Simulation summary

Formula, Symmetry, experimental value, Method, Result
orthorhombic VCs₃Te₄, Pnma, -, HSE, calculated direct gap E_g^dir 1.73 eV
rhombohedral Ga₄ZnP₄S, R3m, -, HSE, calculated direct gap E_g^dir 1.36 eV
trigonal Sb₂Te₂Se, P-3m1, "Sb2Te2Se (alloy, R-3m): band gap 0.24 eV (300 K, infrared transmission)", r2SCAN+rVV10, calculated direct gap E_g^dir 0.24 eV
trigonal Cd₆MgCaBaP₆, P312, -, HSE, calculated direct gap E_g^dir 0.85 eV; calculated E_g^SOC 0.82 eV
triclinic Cu₂Ni₃P₈, P-1, -, HSE, calculated direct gap E_g^dir 0.43 eV
orthorhombic Ru₈Zn₃Te₁₉, Cmc2₁, -, HSE, calculated direct gap E_g^dir 0.72 eV
hexagonal Sn₃ZnMgO₈, P6₃mc, -, HSE, calculated direct gap E_g^dir 3.73 eV; mass per unit volume 6.06 g/cm³; decomposition energy (negative if stable) 64 meV atom⁻¹
tetragonal BeZn₂MgO₄, I-42m, -, HSE, calculated direct gap E_g^dir 3.99 eV
RbGeI3, Pna21, -, HSE, calculated direct gap E_g^dir 1.96 eV
triclinic Ga₃OCl₅, P-1, -, HSE, calculated direct gap E_g^dir 4.76 eV
Nb2Co2InBi, I-42d, -, HSE, calculated direct gap E_g^dir 1.07 eV
cubic CdSrO₂, Fd-3m, -, HSE, calculated direct gap E_g^dir 3.68 eV